First-principles data

Calculations on VFeIrPt [Pmmm] with r²SCAN (remark: doubtful; without LO-TO splitting) yield a maximum zone-center phonon frequency (no LO-TO splitting) of 220 cm-1.
With PET-OMat-S (machine-learned potential), we obtain for Y2Fe4Si3Ge [Amm2] (+1.2% biaxial strain in the (001) plane) (remark: without LO-TO splitting) a maximum zone-center phonon frequency (no LO-TO splitting) of 409 cm-1.
Calculations on Hf2TaSe4Te2 [P3m1] (-0.5% uniaxial strain along [1-100]) with rVV10 (remark: without LO-TO splitting) yield a maximum zone-center phonon frequency (no LO-TO splitting) of 219 cm-1.
With HSE, we obtain for RhPd5 [P4/mmm] (remark: without LO-TO splitting) a maximum zone-center phonon frequency (no LO-TO splitting) of 236 cm-1.
Calculations on MgAl2O4 spinel with r²SCAN (remark: without LO-TO splitting) yield a maximum zone-center phonon frequency (no LO-TO splitting) of 775 cm-1. Experiment gives it a highest zone-centre phonon of 782 cm⁻¹ (cubic spinel, single crystal, Raman spectroscopy).
Calculations on Au3Ag4 [Immm] (+3.6% uniaxial strain along [010]) with MACE-MPA-0 (machine-learned potential) (remark: without LO-TO splitting) yield a maximum zone-center phonon frequency (no LO-TO splitting) of 134 cm-1.
With PET-OMat-S+D3(BJ) (machine-learned potential), we obtain for NaGeP [P3m1] (remark: without LO-TO splitting) a maximum zone-center phonon frequency (no LO-TO splitting) of 370 cm-1.
With PET-OMat-S+D3(BJ) (machine-learned potential), we obtain for NaLi2YP2 [P-3m1] (remark: without LO-TO splitting) a maximum zone-center phonon frequency (no LO-TO splitting) of 458 cm-1.
With r²SCAN, we obtain for Ga3AlPAs3 [P3m1] (+1% biaxial strain in the (0001) plane) (remark: without LO-TO splitting) a maximum zone-center phonon frequency (no LO-TO splitting) of 379 cm-1.
With r²SCAN, we obtain for K2Li2TiSe4 [C222] (+1.5% shear strain between [100] and [001]) (remark: without LO-TO splitting) a maximum zone-center phonon frequency (no LO-TO splitting) of 449 cm-1.
Calculations on TiAs2O6H2 [P-3] with r2SCAN+D3(BJ) (remark: without LO-TO splitting) yield a maximum zone-center phonon frequency (no LO-TO splitting) of 2301 cm-1.
Calculations on CsMg4Sb3 [P4/mmm] with r²SCAN (remark: without LO-TO splitting) yield a maximum zone-center phonon frequency (no LO-TO splitting) of 277 cm-1.
With AM05, we obtain for TaO [R-3m] (remark: without LO-TO splitting) a maximum zone-center phonon frequency (no LO-TO splitting) of 322 cm-1.
With r²SCAN, we obtain for Ta2Si3C4Ge [I-4m2] (remark: without LO-TO splitting) a maximum zone-center phonon frequency (no LO-TO splitting) of 733 cm-1.
With GGA-PBEsol, we obtain for cubic Hf3N4 [I-43d] (-1.5% uniaxial strain along [110]) (remark: without LO-TO splitting) a maximum zone-center phonon frequency (no LO-TO splitting) of 684 cm-1.
With HSE, we obtain for Ta2V3 [Fmmm] (remark: without LO-TO splitting) a maximum zone-center phonon frequency (no LO-TO splitting) of 271 cm-1.
With HSE, we obtain for ZrRhCoAl [F-43m] (remark: not the ground state; without LO-TO splitting) a maximum zone-center phonon frequency (no LO-TO splitting) of 277 cm-1.
Calculations on Ga6AlN7 [I-4m2] with r²SCAN (remark: without LO-TO splitting) yield a maximum zone-center phonon frequency (no LO-TO splitting) of 791 cm-1.
Calculations on SrMgTe2 [R-3m] with GGA-PBEsol (remark: without LO-TO splitting) yield a maximum zone-center phonon frequency (no LO-TO splitting) of 219 cm-1.
With PET-OMAD-S (machine-learned potential), we obtain for Ti2ZnAl3 [P63/mmc] (remark: without LO-TO splitting) a maximum zone-center phonon frequency (no LO-TO splitting) of 529 cm-1.
Calculations on In3Ga2Al2Sb7 [R3m] with PET-OMAD-S+D3(BJ) (machine-learned potential) (remark: without LO-TO splitting) yield a maximum zone-center phonon frequency (no LO-TO splitting) of 325 cm-1.
Calculations on smithsonite (ZnCO3) (-2% biaxial strain in the (11-20) plane) with r²SCAN (remark: without LO-TO splitting) yield a maximum zone-center phonon frequency (no LO-TO splitting) of 1433 cm-1. Measurements on unstrained ZnCO3 (R-3c) find a highest zone-centre phonon of 1408 cm⁻¹ (powder, Raman).
With MACE-MPA-0 (machine-learned potential), we obtain for Co2C [Pnnm] (+2.4% uniaxial strain along [100], other dimensions held) (remark: without LO-TO splitting) a maximum zone-center phonon frequency (no LO-TO splitting) of 494 cm-1.
With GGA-PBEsol, we obtain for Sr2Hf3O8 [C2/m] (at 1.5 GPa) (remark: without LO-TO splitting) a maximum zone-center phonon frequency (no LO-TO splitting) of 656 cm-1.
Calculations on V2AlC MAX phase (-1% biaxial strain in the (11-20) plane) with GGA-PBEsol (remark: without LO-TO splitting) yield a maximum zone-center phonon frequency (no LO-TO splitting) of 740 cm-1.
With r²SCAN, we obtain for Ti2GaGe3 [Amm2] (remark: without LO-TO splitting) a maximum zone-center phonon frequency (no LO-TO splitting) of 296 cm-1.
Calculations on Cd2Hg2ZnS5 [I-4m2] (-1.5% biaxial strain in the (001) plane, other dimensions held) with Stillinger-Weber (force field) (remark: without LO-TO splitting) yield a maximum zone-center phonon frequency (no LO-TO splitting) of 447 cm-1.
Calculations on TiPtSi [Pnma] with GGA-PBEsol (remark: without LO-TO splitting) yield a maximum zone-center phonon frequency (no LO-TO splitting) of 452 cm-1.
Calculations on PbSnSeS [Pmm2] (+2% biaxial strain in the (100) plane) with SevenNet-l3i5 (machine-learned potential) (remark: without LO-TO splitting) yield a maximum zone-center phonon frequency (no LO-TO splitting) of 203 cm-1.
Calculations on Rb2PbZnF6 [Fm-3m] with GGA-PBEsol (remark: without LO-TO splitting) yield a maximum zone-center phonon frequency (no LO-TO splitting) of 479 cm-1.
With GGA-PBEsol, we obtain for Ta6GaSi [Pm-3] (remark: without LO-TO splitting) a maximum zone-center phonon frequency (no LO-TO splitting) of 244 cm-1.
Calculations on InGaS2Se [Cmc21] (-0.75% uniaxial strain along [010]) with SevenNet-0+D3(BJ) (machine-learned potential) (remark: without LO-TO splitting) yield a maximum zone-center phonon frequency (no LO-TO splitting) of 344 cm-1.